Calculated properties

With MS0, we obtain for NaLaS2 in R-3m a volume per atom of 25.3 Å³/atom. With WC, we obtain for Ba2MgS2Br2 in No. 139 a mh* (harmonic average over directions) of 0.805 m0. Calculations on Mn3Pb in No. 221 with DFT-PBEsol (remark: not the ground state) yield an electronic density of states near the Fermi level (within about 0.2 eV) of 1.332 states/eV per atom, a mean Fermi speed of 1.524 10⁵ m/s, an electron spin polarization in an energy window around EF of -48.90 %, a Hill shear modulus of 44.99 GPa, a Hill-averaged Young's modulus of 119.2 GPa and a C11 of 130.3 GPa. Calculations on KPdO6Br in P312 with DFT-PBEsol yield a lowest Γ-point phonon frequency excluding acoustic modes (imaginary reported as negative) of 102.9 cm-1, a mean clamped-ion dielectric constant of 5.167 and a mean long-wavelength refractive index of 2.273. With DFT-PBEsol, we obtain for Lu4Te3S3 in No. 6 (remark: doubtful) a mean clamped-ion dielectric constant of 9.027 and a mean long-wavelength refractive index of 3.005. With PET-MAD-S 1.6 (machine-learned potential), we obtain for Ti3TaIn2 in P4/mmm a lowest Γ-point phonon frequency excluding acoustic modes (imaginary reported as negative) of 80.73 cm-1. With r2SCAN+SOC, we obtain for Fr2CaH4 in No. 139 an electron band mass of 0.54 m0. Calculations on Na2Li2SnO4 in No. 12 (ε_[100] = +3%, uniaxial) with DFT-r2SCAN (remark: without LO-TO splitting) yield a highest-frequency Γ mode without LO–TO splitting of 603 cm-1. Calculations on cadmium diarsenide in No. 98 with DFT-PBEsol yield a lowest Γ-point phonon frequency excluding acoustic modes (imaginary reported as negative) of 49.95 cm-1, an average κL at room temperature of 2.939 W/(m·K), a lattice thermal conductivity perpendicular to the c axis at room temperature of 2.175 W/(m·K), a c-axis κ_lat at room temperature of 4.467 W/(m·K) and a mean phonon thermal conductivity κph at room temperature, excluding phonon-isotope scattering of 2.955 W/(m·K). Calculations on LaFeMnSi2 in No. 22 with DFT-r2SCAN (remark: doubtful) yield a magnetic moment of 0.42 Bohr magnetons per atom. Calculations on 1T-titanium diselenide in No. 164 (ε_[11-20] = +1.2%, uniaxial) with N12-SX yield a calculated electronic band gap of 0.00 eV. Experiment gives unstrained TiSe2 (1T, normal (undistorted) phase, P-3m1) a band gap of 0.08 eV (single crystal, ARPES). With DFT (LDA), we obtain for La2Rh in Fm-3m a lowest Γ-point phonon frequency excluding acoustic modes (imaginary reported as negative) of 83.91 cm-1.